DFT results

DFT-PBE run on KAlF4 (space group I-4m2) finished: hole effective mass (harmonic mean over directions) = 4.200 m₀, Voigt–Reuss–Hill shear modulus = 4.55 GPa, Hill Young's modulus E_H = 12.57 GPa, elastic stiffness constant C11 = 30.95 GPa, elastic stiffness constant C12 = 22.27 GPa
DFT (LDA) run on CdCl2-type NiCl2, at p = 4.5 GPa finished: minimum optical phonon frequency ω_min at the Γ point (imaginary modes negative) = 200.1 cm-1
DFT-PBEsol run on Zn4HfSiO8 (space group I-4) finished: formation energy per atom = -2.07 eV atom⁻¹
DFT-PBEsol run on CuAl4 (space group Ccce), at p = 5 GPa finished: longest Al bond length in the first coordination shell = 2.995 Å, change in cell volume = -5.314 %
DFT-PBE run on MgCdZn2O4 (space group P3m1) finished: conduction-band effective mass = 0.15 m₀
PET-MAD-S 1.6 (machine-learned potential) run on zinc blende CdTe (space group F-43m), -3% [111] uniaxial strain (remark: without LO-TO splitting) finished: maximum zone-center phonon frequency (no LO-TO splitting) = 139 cm-1 [measured: unstrained CdTe (F-43m): highest zone-centre phonon 141 cm⁻¹ (Raman scattering)]
DFT-PBEsol run on cubic ZrN finished: bulk modulus K = 270 GPa [measured: bulk modulus 248 GPa]
hybrid DFT (HSE06) run on SnPtS2Se2 (space group Pm), at 8 GPa finished: calculated minimum direct energy gap = 0.316 eV
PET-OMat-S (machine-learned potential) run on MgZnO2 (space group Pmn2_1), +2% [010] uniaxial strain finished: energy relative to the unstrained structure = 1.091 meV atom⁻¹, uniaxial normal stress (compression negative) = 1.411 GPa
rev-vdW-DF2 run on Au6GaAlH12 (space group R-3m), at 3 GPa finished: a = 6.386 Å, lattice parameter c = 20.46 Å, crystal density = 8.897 g/cm³, ⟨d_NN⟩ = 1.854 Å, shortest Ga–neighbor distance in the first coordination shell = 2.358 Å, longest Ga bond length in the first coordination shell = 2.447 Å
PW91 run on AlCl3, free-standing 2D crystal (remark: without LO-TO splitting) finished: maximum zone-center phonon frequency (no LO-TO splitting) = 479 cm-1
DFT-PBEsol run on Li3Ni3TeO8 (space group R-3m), -2.4% biaxial strain in the (0001) plane, other dimensions held finished: electronic density of states near the Fermi level (within about 0.4 eV) = 0.236 states/eV per atom, spin polarisation of the electronic states near the Fermi level = 81.78 %, maximum atom-resolved spin moment = 1.260 μB, energy relative to the unstrained structure = 13.22 meV atom⁻¹, average in-plane stress (σ_xx + σ_yy)/2 (tensile > 0) = -8.799 GPa
HSE03 run on KAgTe (space group P4/nmm), +1% uniaxial strain along [100] finished: calculated minimum direct energy gap = 1.428 eV
SevenNet-l3i5 (machine-learned potential) run on W2MoO9 (space group P-3m1), +1.5% [0001] uniaxial strain finished: energy relative to the unstrained structure = 1.617 meV atom⁻¹, uniaxial normal stress (compression negative) = 2.438 GPa
DFT-PBE run on zinc blende MgSe (space group F-43m) finished: average volume per atom = 26.9 Å³/atom
DFT (r2SCAN) run on NaSnP (space group P6_3mc) finished: formation energy per atom = -0.39 eV atom⁻¹
DFT (LDA) run on TiSTe (space group P6_3mc), at the lattice parameters of MoSTe finished: electronic density of states near the Fermi level (within about 0.2 eV) = 1.076 states/eV per atom
BLYP run on Ag2CuSn (space group P3m1) (remark: doubtful: it includes the strain energy of another functional's geometry) finished: formation energy per atom = 0.24 eV atom⁻¹
SevenNet-l3i5 (machine-learned potential) run on Hf2AlC3 (space group P-3m1) finished: bulk modulus K = 192 GPa
DFT (r2SCAN) run on Ga3AlAs3Sb (space group Cm), +0.8% [001] uniaxial strain finished: hole effective mass (harmonic mean over directions) = 0.130 m₀, energy relative to the unstrained structure = 0.512 meV atom⁻¹, uniaxial normal stress (compression negative) = 0.891 GPa
RPBE run on Mg2CdHgTe4 (space group Cm) finished: average volume per atom = 37.1 Å³/atom
DFT (r2SCAN) run on Si2C3 (space group I-4m2), +2.4% [001] uniaxial strain finished: ⟨ε_⊥⟩ = -0.509 %
revPBE run on RbAu3Se2 (space group P-3m1) finished: average volume per atom = 33.1 Å³/atom [measured: volume 28.17 Å³/atom (diffraction)]
DFT-PBE run on VFe2Sn (space group Ama2) finished: formation energy per atom = 0.03 eV atom⁻¹